{"compound": "iridium (311) surface", "system": "film thickness 6.9 Å", "method": "v2-sregTM", "density of states N(E) averaged over approximately E_F ± 0.2 eV [states/eV per atom]": 1.284}
{"compound": "CuNiY", "system": "(110) slab, approximately 9 Å thick, indexed in the unit cell of the ordered structure", "method": "r2SCAN", "density of states N(E) averaged over approximately E_F ± 0.2 eV [states/eV per atom]": 0.590}
{"compound": "monoclinic Ag₅Pt₇", "space_group": "C2/m", "method": "LDA", "remark": "doubtful: it includes the strain energy of another functional's geometry", "formation energy [eV atom⁻¹]": 0.0}
{"compound": "LaSi", "space_group": "P21/m", "method": "HSE06", "density of states N(E) averaged over approximately E_F ± 0.4 eV [states/eV per atom]": 0.633}
{"compound": "monoclinic AuIrRhRuMg₄", "space_group": "P2/m", "method": "SCAN", "remark": "doubtful: it includes the strain energy of another functional's geometry", "mixing energy relative to Mg₄Rh₂IrAu and Mg₄Ru₂IrAu in the R3̄m structure [meV per atom]": 2.642}
{"compound": "tetragonal Nb₄TiGe₃ (101) surface", "space_group": "I4/mcm", "system": "film thickness 11.2 Å", "method": "r²SCAN+SOC", "E_vac − E_F [eV]": 4.1}
{"compound": "monoclinic BiSc₃S₆ (010) surface", "space_group": "P2₁/m", "system": "film thickness 7.5 Å", "method": "r2SCAN", "E_surf [J/m2]": 0.7}
{"compound": "tetragonal Ir₂MnHf₃ (110) surface", "space_group": "P4/mmm", "system": "film thickness 9.2 Å", "method": "r²SCAN+rVV10", "calculated band-gap energy [eV]": 0.0}
{"compound": "magnesium metasilicate ilmenite", "system": "substitutional calcium on the magnesium site (Ca_Mg), substitution level 1/8", "method": "DD-r²SCANH", "calculated maximum gap around the Fermi energy [eV]": 9.974, "calculated electronic gap between occupied and empty levels [eV]": 9.974, "observed": "undoped MgSiO3 (enstatite, Pbca): band gap = 8.8 eV (300 K, normal-incidence specular reflectance)"}
{"compound": "orthorhombic ZnIr₆Ti₅ (001) surface", "space_group": "Immm", "system": "film thickness 18.5 Å", "method": "PBEsol", "E_surf [J/m2]": 2.7}
{"compound": "rhombohedral GeSi₆", "space_group": "R3̄m", "method": "r2SCAN", "cell parameter a [Å]": 3.872, "unit-cell edge length c [Å]": 66.27}
{"compound": "Na3SmBr6", "space_group": "R-3", "system": "(11-20) surface, 7.4 Å film", "method": "PBEsol", "density of states N(E) averaged over approximately E_F ± 0.2 eV [states/eV per atom]": 0.846, "spin polarization P close to the Fermi level [%]": 99.34, "maximum local spin moment [Bohr magnetons]": 5.222}
{"compound": "monoclinic MoRb₂O₂S₂ (001) surface", "space_group": "C2/c", "system": "film thickness 8.4 Å", "method": "r²SCAN+SOC", "conduction band minimum below the vacuum level [eV]": 3.2}
{"compound": "trigonal ordered HfSe₁.₇₅Te₀.₂₅", "space_group": "P3m1", "system": "neutral selenium vacancy defect (Vac_Se) (site 7 of 7), 36-atom simulation cell, with respect to the elemental phases", "method": "SevenNet-0 (machine-learned potential)", "remark": "doubtful: it includes the strain energy of another functional's geometry", "defect formation energy [eV]": 2.9}
{"compound": "orthorhombic ordered MgMo₀.₂₅W₀.₇₅N₂", "space_group": "Imm2", "method": "SevenNet-0 (machine-learned potential)", "aggregate shear-wave velocity V_S [km s⁻¹]": 2.503, "Debye temperature Θ_D from the average sound velocity [K]": 392.7}
{"compound": "Pt7AlGe2", "space_group": "I4/mmm", "system": "(100) surface, 7.9 Å film", "method": "PBEsol", "E_surf [J/m2]": 1.7}
{"compound": "6H-perovskite Ru₂CaBa₃O₉", "method": "r2SCAN", "remark": "not the ground state; doubtful: it includes the strain energy of another functional's geometry", "formation energy [eV atom⁻¹]": -2.4}
{"compound": "1T-zirconium(IV) telluride", "space_group": "P3̄m1", "method": "r²SCAN+D3(BJ)", "cell parameter a [Å]": 3.985, "unit-cell edge length c [Å]": 6.705, "observed": "a = 3.945, c = 6.624 Å"}
{"compound": "Ti3CuGa3", "space_group": "C2/m", "system": "(100) surface, 9.8 Å film", "method": "r2SCAN", "E_surf [J/m2]": 2.3}
{"compound": "BaSrGe2N4", "space_group": "I-4", "method": "HSE06", "harmonic mean of the directional hole effective masses [m0]": 0.953}
{"compound": "tetragonal Rh₂HfLa", "space_group": "P4/mmm", "method": "PBEsol", "Debye temperature Θ_D from the average sound velocity [K]": 213.2}
{"compound": "tetragonal Ni₂PtCo", "space_group": "I4/mmm", "method": "PBEsol", "speed of sound (longitudinal, polycrystalline) [km s⁻¹]": 5.387, "aggregate shear-wave velocity V_S [km s⁻¹]": 2.846, "Debye temperature Θ_D from the average sound velocity [K]": 417.2}
{"compound": "tetragonal NiLaGe (100) surface", "space_group": "P4/nmm", "system": "film thickness 10.5 Å", "method": "BLYP", "density of states N(E) averaged over approximately E_F ± 0.2 eV [states/eV per atom]": 0.878}
{"compound": "orthorhombic MoTaSi", "space_group": "Pnma", "method": "r2SCAN", "density of states N(E) averaged over approximately E_F ± 0.4 eV [states/eV per atom]": 0.624}